DFT results

* MgHF [F-43m]: PBEsol low-frequency dielectric constant 11.0
* rutile-type ZrO2: PBEsol low-frequency dielectric constant 35.5; vs experimental value: ZrO2 (phase not stated): static permittivity = 25 (approximate value)
* Ti3SrBa2O9 [P3m1, no. 156]: PBE low-frequency dielectric constant 46.7
* 2H-SnS2 [P-3m1], -2.4% biaxial strain in the (0001) plane, other dimensions held: PBE+D3(BJ) low-frequency dielectric constant 14.8; vs experimental value: unstrained SnS2 (P-3m1): static permittivity = 6.2 (along c, infrared reflectivity)
* phenacite-type Ge3N4, (0001) in-plane biaxial strain of -3.6%, no out-of-plane cell relaxation: PBEsol low-frequency dielectric constant 11.0; vs experimental value: Ge3N4 (phase not stated): static permittivity = 6.5 (film)
* Zn5SSe3Te [Imm2, no. 44]: PBE (remark: doubtful) low-frequency dielectric constant 11.0
* RbK5S6 [Amm2, no. 38], -1.5% (100) biaxial strain: PBE low-frequency dielectric constant 5.9
* AlInN2 [P3m1, no. 156], uniaxially strained by -1.5% along [0001]: PBEsol (remark: doubtful) low-frequency dielectric constant 10.7
* LuSi2TaO8 [I-4m2, no. 119]: LDA low-frequency dielectric constant 11.9
* AsNbO4 [P-1, no. 2]: PBEsol low-frequency dielectric constant 22.3
* wurtzite CdS [P6_3mc, no. 186], (0001) in-plane biaxial strain of +2%, no out-of-plane cell relaxation: PBEsol (remark: doubtful) low-frequency dielectric constant 10.3; vs experimental value: unstrained CdS (P63mc): static permittivity = 9.02 (300 K, for shear acoustic mode)
* Rb2MgZnF6 [P4/mmm]: PBEsol low-frequency dielectric constant 7.0
* AlN [F-43m, no. 216], +0.75% (111) biaxial strain: PBEsol low-frequency dielectric constant 8.6; vs experimental value: AlN (F-43m): static permittivity = 8.07 (film, from the ellipsometric dielectric function)
* GeSi3O8 [C2/m, no. 12], +2% (100) biaxial strain: PBEsol low-frequency dielectric constant 12.1
* Y2ScInN4 [R3m]: PBEsol low-frequency dielectric constant 52.6
* Sc2O3 [R-3c], +2% uniaxial strain along [0001]: PBEsol low-frequency dielectric constant 21.0; vs experimental value: unstrained Sc2O3 (Ia-3): static permittivity = 14
* CaSb2O6 [P-31m], on the lattice of PbSb2O6: r2SCAN low-frequency dielectric constant 11.6
* β-PbF2: PBE low-frequency dielectric constant 34.8; vs experimental value: static permittivity = 29 (fluorite, single crystal, 298 K)
* 2H-AgGaO2 [P6_3/mmc, no. 194]: r2SCAN low-frequency dielectric constant 10.6
* Zn3S2Se [P3m1]: PBE low-frequency dielectric constant 9.9
* anatase-type SnO2 [I4_1/amd, no. 141]: PBE low-frequency dielectric constant 10.0; vs experimental value: SnO2 (P42/mnm): static permittivity = 9 (ceramic)
* gamma-SnF2, +2% (001) biaxial strain: PBEsol low-frequency dielectric constant 17.3
* zinc blende AlSb: LDA low-frequency dielectric constant 13.1; vs experimental value: static permittivity = 12.04
* w-BN [P6_3mc, no. 186], -2% (11-20) biaxial strain: PBEsol low-frequency dielectric constant 6.6; vs experimental value: unstrained BN (phase not stated): static permittivity = 7.1 (298 K, from infrared measurement)